First-principles data

With HSE, we obtain for Dy<sub>2</sub>Te<sub>5</sub>O<sub>13</sub> in No. 2 (remark: 4f levels left out) a computed E<sub>gap</sub> of 4.2 eV. With the study of adsorption in HSE06+D4 (starting from r2SCAN's structures), we obtain for the (001) surface plane of praseodymium nickel boride (Pr<sub>2</sub>Ni<sub>5</sub>B<sub>4</sub>) in No. 12 a HSE06+D4 adsorption energy of chlorine of -2.83 eV. Calculations on RbDyMgSe3 in Cmcm with r2SCAN+rVV10 yield an E<sub>form</sub> of -1.8 eV per atom. Calculations on UFeB4 in Pbam with r2SCAN+rVV10 yield an E<sub>form</sub> of -0.5 eV per atom. With r²SCAN, we obtain for KTbS2 in R-3m an electron effective mass for density of states calculations of 1.39 m₀, a DOS effective mass m<sub>d</sub>* for holes of 1.67 m₀, a smallest vertical gap to the next band up among states near the conduction band edge of 2.62 eV, a smallest principal value of the conduction-band effective mass tensor of 0.49 m₀, an electron effective mass in the heaviest direction of 0.73 m₀ and an energy of the lowest opposite-spin conduction state above the conduction band minimum of 0.00 eV. Calculations on copper cobalt oxide (Cu<sub>2</sub>CoO<sub>3</sub>) in No. 59 with r2SCAN+U yield a cell volume per atom of 10 Å³/atom. In experiments on it, the volume is 9.98 Å³/atom (diffraction). Calculations on AgAuSc2O4 in P-3m1 with r²SCAN yield a r2SCAN electronic dielectric constant of 6.01. With r²SCAN, we obtain for the Na-Sn compound Na<sub>15</sub>Sn<sub>4</sub> in No. 220 a shear modulus of elasticity of 9 GPa and a Young's modulus (Y) of 22 GPa. With r2SCAN+rVV10, we obtain for the (11-20) surface plane of Y-Mg-Ga compound YMgGa in No. 189 a γ<sub>surf</sub> of 1.4 J/m2. Calculations on the (11-2) surface plane of yttrium ruthenium oxide (Y<sub>5</sub>Ru<sub>2</sub>O<sub>12</sub>) in No. 12 with band alignment (HSE06, as a correction to r2SCAN) yield a HSE06 conduction band offset relative to InP of 0.10 eV, an E<sub>v</sub>(InP) − E<sub>v</sub> at the HSE06 level of 0.80 eV and a minimum carrier injection barrier from InP at the lowest-energy surface in HSE06 of 0.10 eV. Calculations on the Ti-Mn compound Ti<sub>2</sub>Mn in No. 139 with r²SCAN yield a largest atom-resolved magnetic moment of 0.62 μ_B, a μ<sub>0M</sub> of 0.30 T, an absolute spin polarisation at the Fermi level of 57 % and a FM stabilisation energy against the most favourable competing order of -27 meV per magnetic atom. Calculations on wolframite-type manganese tungstate (start: HSE06) with spin-polarised G0W0@HSE06 yield a HSE06+G0W0 offset of the lowest empty d level above the conduction band minimum of 0.00 eV. Calculations on strontium copper titanium oxide (Sr<sub>7</sub>Cu<sub>16</sub>TiO<sub>24</sub>) in No. 8 with r²SCAN yield an E<sub>form</sub> of -1.5 eV per atom. With r²SCAN, we obtain for the (001) surface plane of potassium copper silicide (KCu<sub>9</sub>Si<sub>4</sub>) in No. 140 a γ<sub>surf</sub> of 1.1 J/m2. Calculations on CsPt2Se3 in R-3m with the study of doping limits (r2SCAN+rVV10, against HSE06's band edges) yield an n-type pinning energy below the CBM of -0.26 eV. Calculations on AgGaTe2 in I-42d with G0W0@r2SCAN yield a computed fundamental band gap from G₀W₀ of 1.41 eV. Measurements on it find a band gap of 1.36 eV. Calculations on cobalt aluminum germanide (Co<sub>5</sub>Al<sub>4</sub>Ge) in No. 123 with r²SCAN yield a bulk modulus B of 183 GPa. With r2SCAN+rVV10, we obtain for In<sub>2</sub>Te<sub>2</sub>S in No. 160 a cell volume per atom of 31 Å³/atom. Calculations on K2ZnCl2F2 in I4/mmm with r2SCAN+rVV10 yield an E<sub>form</sub> of -2.5 eV per atom. Calculations on YZn<sub>2</sub>FeTi<sub>2</sub>(PO<sub>4</sub>)<sub>6</sub> in No. 146 with r2SCAN+U yield a shear modulus of elasticity of 39 GPa and a Young's modulus (Y) of 106 GPa. Calculations on the (101) surface of Mg2Si5N8 in Pmn21 with r²SCAN (remark: may be polar) yield a γ<sub>surf</sub> of 2.2 J/m2. Calculations on CrTa2O6 in P42/mnm with r2SCAN+rVV10 yield a shear modulus of elasticity of 111 GPa and a Young's modulus (Y) of 288 GPa. With HSE, we obtain for Nowotny–Juza LiZnAs a cell volume per atom of 17 Å³/atom. With r²SCAN, we obtain for Cu6Al5 in Cmmm a cell volume per atom of 13 Å³/atom.